Calculated properties

- 24R-SiC in R3m, +1% biaxial strain in the (0001) plane: GFN1-xTB (tight binding) CBM effective mass 0.59 mₑ [lab value: unstrained SiC (alpha, wurtzite, P63mc): electron mass 0.6 m_e (300 K)]
- MnAu in No. 221: DFT-PBE (remark: not the ground state) mean atomic volume 16.6 Å³/atom
- AgCoFeF$_6$ in No. 102: PBE+U net magnetic moment μ 0.22 μB per atom
- α-SnO: r²SCAN+D3(BJ) DOS within ~0.2 eV of E$_F$ 0.025 states/eV per atom
- B2NP in Cm, -1.2% uniaxial strain along [001]: PBE+D3(BJ) mean atomic volume 9.5 Å³/atom
- TaAl in R-3m: WC mean atomic volume 17.0 Å³/atom
- InAlN$_2$ in No. 8: DFT-PBEsol minimum optical phonon frequency ω$_{min}$ at the Γ point (imaginary modes negative) 89.66 1/cm
- TiAsCl in No. 156, biaxially strained by -1% in the (0001) plane: PBE+D3(BJ) out-of-plane strain ε$_⊥$ for the (0001) orientation 0.443 %
- HfSe$_2$ in No. 194: r²SCAN+rVV10 mean atomic volume 25.3 Å³/atom
- Na$_3$Bi$_2$ in No. 15: DFT-PBEsol mean atomic volume 29.8 Å³/atom
- Ag$_2$SiTeO$_6$ in No. 146: DFT (LDA) unit-cell edge length a 4.967 Å, c-axis lattice parameter 16.59 Å, density ρ 6.569 g/cc, avg. NN distance r$_{NN}$ 1.915 Å, smallest first-neighbour distance of silicon 1.784 Å, largest Si–ligand distance in the first coordination shell 1.812 Å
- CaCeFe$_2$O$_6$ in No. 155, external pressure of 8 GPa: DFT-PBE net magnetic moment μ 0.47 μB per atom
- ZnCd$_3$S$_4$ in No. 8, +2% [001] uniaxial strain: HSE06@PBE theoretical energy band gap 2.24 eV
- ThOs$_2$Si$_2$ in No. 139, +1.5% [001] uniaxial strain: SevenNet-0 (machine-learned potential) minimum optical phonon frequency ω$_{min}$ at the Γ point (imaginary modes negative) 58.34 1/cm
- Nb$_2$Mo$_2$SSe$_7$ in No. 156, biaxially strained by -0.5% in the (0001) plane: GFN1-xTB (tight binding) DOS within ~0.4 eV of E$_F$ 0.521 states/eV per atom, strain energy per atom 0.351 meV/atom, average in-plane stress (σ$_{xx}$ + σ$_{yy}$)/2 (tensile > 0) -0.710 GPa
- AgInBr$_2$ in No. 164, (0001) in-plane biaxial strain of +4.5%, no out-of-plane cell relaxation: DFT-PBE avg. NN distance r$_{NN}$ 3.125 Å, smallest first-neighbour distance of bromine 3.027 Å, largest Br–ligand distance in the first coordination shell 3.027 Å
- TiIn$_3$O$_6$ in No. 146: DFT-PBEsol (remark: without LO-TO splitting) highest phonon wavenumber at q = 0 (without LO–TO splitting) 531 1/cm
- YAlP$_2$ in No. 156, at the lattice parameters of InAlP$_2$: HSE03 theoretical energy band gap 1.78 eV
- CrSeO$_4$ in No. 15, at the lattice parameters of PdSeO$_4$: TPSS maximum local spin moment 3.518 Bohr magnetons
- theta-TaN, +2.4% [1$\bar{1}$00] uniaxial strain: vdW-DF minimum optical phonon frequency ω$_{min}$ at the Γ point (imaginary modes negative) 471.9 1/cm
- HfZr$_2$GeO$_8$ in No. 82, biaxially strained by -0.5% in the (001) plane: GLLB-SC theoretical minimum vertical band gap 7.377 eV
- Al4TeSeS2 in Fmm2: DFT-PBE mean atomic volume 24.9 Å³/atom
- TaNb$_3$AsP$_3$ in No. 25, +1.5% [100] uniaxial strain, lateral dimensions fixed: RPBE (remark: doubtful) DOS within ~0.2 eV of E$_F$ 0.114 states/eV per atom
- GaAlN$_2$ in No. 26: DFT-PBE CBM effective mass 0.24 mₑ
- MgAl in No. 123: PBE+D4 DOS within ~0.4 eV of E$_F$ 0.391 states/eV per atom
- Pb$_6$SeTe$_5$ in No. 164, +2% [11$\bar{2}$0] uniaxial strain: DFT-PBEsol mean atomic volume 32.8 Å³/atom
- Pb2ZnS2Se in P3m1: PBE+U m$_h$* (harmonic average over directions) 0.412 mₑ
- In$_2$AlSb$_3$ in No. 119, biaxially strained by -0.5% in the (001) plane: DFT-r2SCAN (remark: without LO-TO splitting) highest phonon wavenumber at q = 0 (without LO–TO splitting) 312 1/cm
- Ag in No. 166, +1.5% [1$\bar{1}$00] uniaxial strain: SCC-DFTB (tight binding) mean atomic volume 19.3 Å³/atom [lab value: unstrained Ag (Fm-3m): volume 16.87 Å³/atom (diffraction)]
- AlTaO$_4$ in No. 13: DFT-PBEsol mean atomic volume 10.1 Å³/atom [lab value: AlTaO4 (C2/m): volume 11.73 Å³/atom (diffraction)]
- ZrSi$_2$O$_6$ in No. 21, external pressure of 6 GPa: DFT-PBEsol mean atomic volume 16.2 Å³/atom
- PbCdSeTe in R3m: PET-OMat-S (machine-learned potential) mean atomic volume 29.3 Å³/atom